First-principles data

DFT-PBEsol run on K4PtNi [No. 166], (11-20) slab, 5.3-Å-thick slab finished: ionization energy = 1.98 eV
DFT-PBEsol run on rock-salt LiCl, (110) slab, 9.0-Å-thick slab finished: ionization energy = 6.60 eV
DFT (LDA) run on Ruddlesden-Popper Ba2SnO4, (001) slab, 13.2-Å-thick slab finished: ionization energy = 4.07 eV
DFT-PBEsol run on rutile TiO2 [P42/mnm], (001) surface, 5.9 Å film finished: ionization energy = 6.86 eV [measured: ionisation energy 7.36 eV (single crystal, (001) face, photoelectron spectroscopy)]
DFT (r2SCAN) run on Cd2HgS2Te [No. 156], (11-20) slab, 6.4-Å-thick slab finished: ionization energy = 5.78 eV
r2SCAN+rVV10 run on GeBiSbSe4 [No. 160], 2D sheet, layer count 1 (remark: doubtful) finished: ionization energy = 4.91 eV
DFT-PBE run on Si4H, 2D sheet, bromine replacing the outermost hydrogen finished: ionization energy = 5.36 eV
PBE+D3(BJ) run on 2H-SnS2 [No. 164], 2D sheet, 3L finished: ionization energy = 6.66 eV [measured: SnS2 (P-3m1): ionisation energy 6.44 eV (single crystal, 300 K, slight surface contamination, possible band bending, XPS)]